{"compound": "tetragonal hafnium zirconate", "space_group": "P-4m2, #115", "system": "uniaxial strain ε = +2% along [110]", "method": "PBE", "volume [Å³/atom]": 11.6}
{"compound": "KLaZr2O6", "space_group": "Pmm2", "system": "at 2 GPa", "method": "PBE", "volume [Å³/atom]": 14.3}
{"compound": "cubic strontium hafnium zirconium oxide Sr2HfZrO6", "space_group": "Fm-3m, #225", "system": "under 5 GPa", "method": "PBEsol", "volume [Å³/atom]": 13.6}
{"compound": "RuCoSi4", "space_group": "R-3m", "system": "at 20 GPa", "method": "PBE", "volume [Å³/atom]": 12.7}
{"compound": "CdSn3Te4", "space_group": "Pm-3m", "method": "PBE", "volume [Å³/atom]": 31.8}
{"compound": "trigonal titanium tin sulfide TiSnS4", "space_group": "P3m1, #156", "system": "biaxial ε∥ = -1%, (0001) plane", "method": "PBE+D3(BJ)", "volume [Å³/atom]": 20.3}
{"compound": "PtNi2TeO6", "space_group": "R3", "method": "MACE-MPA-0 (machine-learned potential)", "volume [Å³/atom]": 11.8}
{"compound": "orthorhombic RuCoAl intermetallic", "space_group": "Cmcm, #63", "system": "biaxial ε∥ = +2%, (001) plane", "method": "SevenNet-0 (machine-learned potential)", "volume [Å³/atom]": 13.0}
{"compound": "cubic strontium titanium oxide", "space_group": "Pm-3m, #221", "system": "uniaxial strain ε = -1.5% along [111]", "method": "LDA", "volume [Å³/atom]": 11.4, "expt.": "unstrained SrTiO3 (Pm-3m): volume = 11.91 Å³/atom (diffraction)"}
{"compound": "orthorhombic GeSb2SeTe3", "space_group": "Imm2, #44", "method": "PET-OMAD-S (machine-learned potential)", "volume [Å³/atom]": 29.9}
{"compound": "hexagonal strontium platinum arsenide SrPtAs", "space_group": "P63/mmc, #194", "system": "uniaxial strain ε = -1.2% along [1-100]", "method": "PBE", "volume [Å³/atom]": 24.2}
{"compound": "orthorhombic VGeSi", "space_group": "F222, #22", "method": "PBEsol", "volume [Å³/atom]": 13.4}
{"compound": "tetragonal lanthanum scandium aluminum sulfide La2ScAlS6", "space_group": "P4/mmm, #123", "method": "SevenNet-l3i5+D3(BJ) (machine-learned potential)", "volume [Å³/atom]": 21.2}
{"compound": "trigonal PbAg2AsI", "space_group": "P3m1, #156", "system": "biaxial ε∥ = -0.75%, (0001) plane", "method": "MACE-MPA-0 (machine-learned potential)", "volume [Å³/atom]": 29.3}
{"compound": "cubic BiZrBaNaO6", "space_group": "F-43m, #216", "system": "biaxial ε∥ = +2.4%, (001) plane", "method": "PBE", "volume [Å³/atom]": 15.3}
{"compound": "monoclinic tantalum vanadium phosphide TaVP2", "space_group": "C2, #5", "system": "biaxial ε∥ = -1%, (001) plane", "method": "PBEsol", "volume [Å³/atom]": 14.1}
{"compound": "orthorhombic PbSi3C2Ge2", "space_group": "Cmm2, #35", "system": "uniaxial strain ε = -3% along [001]", "method": "GFN1-xTB (tight binding)", "volume [Å³/atom]": 17.1}
{"compound": "corundum-type gallia", "method": "PET-MAD-S 1.6 (machine-learned potential)", "volume [Å³/atom]": 9.7, "expt.": "Ga2O3 (C2/m): volume = 10.44 Å³/atom (273 K, diffraction)"}
{"compound": "tetragonal Bi2SnS2Te2", "space_group": "I-4m2, #119", "method": "PET-MAD-S 1.6 (machine-learned potential)", "volume [Å³/atom]": 29.8}
{"compound": "tetragonal barium tin titanium oxide Ba2SnTiO6", "space_group": "P4mm, #99", "system": "initial symmetry Pm", "method": "rigid-ion Morse (force field)", "remark": "doubtful", "volume [Å³/atom]": 13.4}
{"compound": "cubic VFe2Al intermetallic", "space_group": "Fm-3m, #225", "system": "biaxial ε∥ = +2%, (110) plane", "method": "LDA", "volume [Å³/atom]": 11.2}
{"compound": "antifluorite dipotassium hexabromorhenate", "space_group": "Fm-3m, #225", "system": "biaxial ε∥ = +1.2%, (001) plane", "method": "CHGNet 0.3.0 (machine-learned potential)", "remark": "not the ground state", "volume [Å³/atom]": 33.3, "expt.": "unstrained K2ReBr6 (Fm-3m): volume = 31.65 Å³/atom (diffraction)"}
{"compound": "CsCl-type iron monoaluminide", "method": "PBEsol", "volume [Å³/atom]": 11.5, "expt.": "volume = 12.32 Å³/atom (diffraction)"}
{"compound": "Al2InGaS6", "space_group": "R3", "method": "PBE", "volume [Å³/atom]": 19.0}
{"compound": "rhombohedral cadmium indium aluminum oxide CdInAlO4", "space_group": "R3m, #160", "system": "uniaxial strain ε = -1% along [11-20]", "method": "PBEsol", "volume [Å³/atom]": 12.2}
{"compound": "monoclinic Al2GaAs2P", "space_group": "Cm, #8", "method": "r2SCAN+D3(BJ)", "volume [Å³/atom]": 21.7}
{"compound": "orthorhombic lanthanum tritelluride", "space_group": "Cmcm, #63", "method": "PBE+D3(BJ)", "volume [Å³/atom]": 31.1}
{"compound": "Hf2Zr2N3", "space_group": "R3m", "method": "PET-OMat-S (machine-learned potential)", "volume [Å³/atom]": 13.6}
{"compound": "tetragonal magnesium cadmium telluride MgCdTe2", "space_group": "I-42d, #122", "method": "PBE", "volume [Å³/atom]": 35.3}
{"compound": "monoclinic InSb3Te6", "space_group": "Cm, #8", "method": "r2SCAN+D3(BJ)", "volume [Å³/atom]": 32.4}
{"compound": "hexagonal LaPt5 intermetallic", "space_group": "P6/mmm, #191", "system": "uniaxial strain ε = +1.6% along [1-100]", "method": "optB88-vdW", "volume [Å³/atom]": 19.3, "expt.": "unstrained LaPt5 (P6/mmm): volume = 18.42 Å³/atom (diffraction)"}
{"compound": "hexagonal calcium gallium phosphide CaGa2P2", "space_group": "P63/mmc, #194", "method": "vdW-DF-C09", "volume [Å³/atom]": 20.9}